Computed values

## ScSb3Te6 (space group C2/m, monoclinic), temperature: 300
r2SCAN+rVV10 results
largest eigenvalue of κ_lat (r2SCAN, phonon BTE, T = 300 K): 1.78 W m-1 K-1
directionally averaged lattice thermal conductivity κl at room temperature for a monoisotopic composition (Peierls–Boltzmann equation, r2SCAN): 1.35 W m-1 K-1
four-phonon scattering fraction for heat-carrying modes at room temperature from the Boltzmann transport equation with r2SCAN: 5.9 %
MFP below which phonons contribute 50% of κ_lat at room temperature (r²SCAN, BTE): 43.6 nm
κL along a at room temperature (BTE, r2SCAN): 1.78 W m-1 K-1
phonon thermal conductivity along b at room temperature from r²SCAN Boltzmann transport calculations: 1.64 W m-1 K-1

## CdP2 (cadmium diphosphide) (space group I4122, tetragonal), temperature: 300
r²SCAN results
largest eigenvalue of κ_lat (r2SCAN, phonon BTE, T = 300 K): 6.95 W m-1 K-1
directionally averaged lattice thermal conductivity κl at room temperature for a monoisotopic composition (Peierls–Boltzmann equation, r2SCAN): 5.31 W m-1 K-1
four-phonon scattering fraction for heat-carrying modes at room temperature from the Boltzmann transport equation with r2SCAN: 7.7 %
MFP below which phonons contribute 50% of κ_lat at room temperature (r²SCAN, BTE): 96.9 nm
κL along a at room temperature (BTE, r2SCAN): 4.35 W m-1 K-1
phonon thermal conductivity along b at room temperature from r²SCAN Boltzmann transport calculations: 4.35 W m-1 K-1
experiment: CdP2 (P43212): thermal conductivity 15 W/(m K) (single crystal, 300 K)